Computed values

Task: estimate the r2SCAN result for the (2 1 1) facet of Zr3Zn3N (zirconium zinc nitride) (Fd-3m).
Answer: surface energy 1.9 J/m2

Q: What does r2SCAN give for intermetallic Sc5NbRu6 (P-3m1)?
A: The volume is 16 Å³/atom.

As measured, CuCrSe2 (R3m) has a volume of 18.89 Å³/atom (diffraction).
Task: estimate the r2SCAN result for CuCrSe2 (copper chromium selenide) (R3m).
Answer: volume 19 Å³/atom

Task: estimate the r2SCAN+D4 result for BiSc3Te2 (bismuth scandium telluride) (Immm).
Answer: bulk modulus 67 GPa